First-principles data

Formula	Symmetry	Case	Method	Remark	Result	measured
TiMoGe2Si2	Amm2, orthorhombic	under uniaxial strain of +2% in the [001] direction	SOGGA	-	volume 14.4 Å3/atom	-
BeCd2Te3	P3m1	on the lattice of BeZn2Te3	HSE06 hybrid DFT	-	calculated energy gap 2.25 eV	-
BaCuBi	P-6m2, hexagonal	-	r2SCAN meta-GGA	-	E_form -0.67 eV atom⁻¹	-
In2HfZn3	P4/mmm	-	DFT (PBEsol)	-	volume 18.7 Å3/atom	-
YScPdCu	Amm2, orthorhombic	-	DFT (PBEsol)	-	lowest q = 0 optical phonon frequency ν_opt (minus sign if imaginary) 101.9 cm⁻¹; λ 0.318; electron mean free path at 300 K 5.947 nm	-
β-gallium oxide	-	under uniaxial strain of -2% in the [010] direction	r2SCAN meta-GGA	without LO-TO splitting	highest phonon wavenumber at q = 0 (without LO–TO splitting) 767 cm⁻¹	unstrained Ga2O3 (beta (monoclinic), C2/m): highest zone-centre phonon = 766.2 cm⁻¹ (single crystal, Raman spectroscopy)
ordered RbNa0.5Li0.5Se	P-4m2, tetragonal	-	M11	-	calculated Eg (direct) 7.400 eV	-
silica (SiO2)	Cc, monoclinic	-	r2SCAN meta-GGA	-	lowest q = 0 optical phonon frequency ν_opt (minus sign if imaginary) 44.53 cm⁻¹; mean electronic dielectric constant ε∞ 2.145; direction-averaged n(0) 1.464	refractive index = 1.47 (tridymite, at 589 nm, average over directions); SiO2 (amorphous): electronic permittivity = 2.13 (293 K, square of refractive index)
B4P3Sb	P3m1, trigonal	under uniaxial strain of -0.5% in the [1-100] direction	HSE12s	-	calculated Eg (direct) 1.926 eV; E(ε) − E(0) 0.375 meV per atom; σ (uniaxial, tension positive) -1.844 GPa	-
ZnMn3Te4	R3m, rhombohedral	-	r²SCAN+rVV10	not the ground state; doubtful: it includes the strain energy of another functional's geometry	E_form -0.52 eV atom⁻¹	-
In2Ga3P3As2	R3m	+1.5% biaxial strain in the (11-20) plane	HSE06 hybrid DFT	-	volume 24.0 Å3/atom	-
TiSnPtS6	R3, rhombohedral	-	rVV10	-	hole effective mass (harmonic mean over directions) 0.954 m0	-